DFT results

- rutile vanadium dioxide(100) slab, film thickness 11.5 Å: GGA-PBE E_vac − EF 5.82 eV; vs expt.: VO2 (P21/c): work function 4.81 eV
- ordered Ta0.5Nb0.5C(11-20) slab (P-6m2), film thickness 5.5 Å: LDA (remark: doubtful) E_vac − EF 4.27 eV
- antimony telluride, Si dopant on a Sb site in a sheet, 12.5% Si doping: HSE06 (remark: doubtful) E_vac − EF 5.14 eV
- orthorhombic dimolybdenum carbide(001) slab, film thickness 7.8 Å: GGA-PBEsol E_vac − EF 3.75 eV; vs expt.: Mo2C (phase not stated): work function 4.74 eV
- Li2Ga intermetallic (Cmcm), (010) surface, film thickness 9.4 Å: PBEsol+D3(BJ) E_vac − EF 3.64 eV
- marcasite-type copper diselenide(100) slab, film thickness 12.4 Å: LDA E_vac − EF 5.08 eV
- carbon, two-dimensional (2D) nanosheet: PBE+rVV10L E_vac − EF 4.26 eV
- zirconium tantalum carbide ZrTaC2 (P4/mmm), (110) surface, film thickness 4.6 Å: GGA-PBE E_vac − EF 3.08 eV
- aluminum(110) slab, film thickness 8.5 Å: r²SCAN E_vac − EF 3.97 eV; vs expt.: work function 4.28 eV (fcc, (110) face)
- barium strontium silicide Ba2SrSi6 (C2/m), (010) surface, film thickness 4.0 Å: r2SCAN+D4+SOC E_vac − EF 3.60 eV
- PtNiGe2 (Pmn21), (100) surface, 3.6 Å film: r²SCAN E_vac − EF 5.07 eV
- TiAl2 (I41/amd), (001) surface, 6.0 Å film: GGA-PBEsol E_vac − EF 4.38 eV
- Ru3Al (Immm), (010) surface, 8.6 Å film: optB88-vdW E_vac − EF 5.01 eV
- titanium monoselenide(10-10) slab (P6_3/mmc), film thickness 11.6 Å: optB88-vdW E_vac − EF 4.14 eV
- Al2Pd3 (I4/mmm), (110) surface, 6.5 Å film: GGA-PBE E_vac − EF 4.75 eV
- PdSeS(010) slab (Pca2_1), film thickness 17.6 Å: GGA-PBE E_vac − EF 4.33 eV
- TiSn4S10, Cl substituting for S (site 1 of 5) in a sheet, 10% Cl: GGA-PBEsol E_vac − EF 5.40 eV
- Li2Au5 intermetallic (C2/m), (100) surface, film thickness 9.4 Å: GGA-PBEsol E_vac − EF 4.12 eV
- MnFeCo2 intermetallic (Imm2), (010) surface, film thickness 4.0 Å: GGA-PBE E_vac − EF 4.32 eV
- Mn2Sb (P4/nmm), (100) surface, 3.9 Å film: LDA (remark: not the ground state) E_vac − EF 4.28 eV
- CaMnZn2 intermetallic (P4/nmm), (100) surface, film thickness 4.0 Å: GGA-PBEsol E_vac − EF 2.73 eV
- Ta2NbSi6 (C222), (001) surface, 13.1 Å film: WC E_vac − EF 4.25 eV
- SrIn2 intermetallic, (10-10) surface slab, approx. thickness 9 Å, Bi instead of the outermost In: GGA-PBE E_vac − EF 3.89 eV
- Hf3S2Se2Te2, neutral Hf vacancy (next to 1 S, 3 Se and 2 Te) in a sheet, 27-atom cell: GGA-PBE E_vac − EF 5.67 eV
- Nb2WCN2(11-20) slab (P3m1), film thickness 8.8 Å: r²SCAN E_vac − EF 4.30 eV
- Mg2Cu intermetallic (Fddd), (010) surface, film thickness 8.9 Å: r²SCAN E_vac − EF 3.77 eV
- titanium, (11-20) surface slab, ca. 7 Å thick: GGA-PBE E_vac − EF 3.21 eV
- L10 NiFe (P4/mmm), (110) surface, 5.3 Å film: GGA-PBE E_vac − EF 4.60 eV
- MnFe intermetallic (P4/mmm), (110) surface, film thickness 3.4 Å: GGA-PBE (remark: doubtful) E_vac − EF 4.62 eV
- LiPt intermetallic, (11-20) surface slab, approx. thickness 8 Å, In instead of the outermost Li: GGA-PBE E_vac − EF 4.27 eV
- CoNiCu intermetallic (P3m1), (11-20) surface, film thickness 6.2 Å: GGA-PBEsol E_vac − EF 4.55 eV
- Nb2BP(11-20) slab (P6_3/mmc), film thickness 8.4 Å: GGA-PBE E_vac − EF 4.05 eV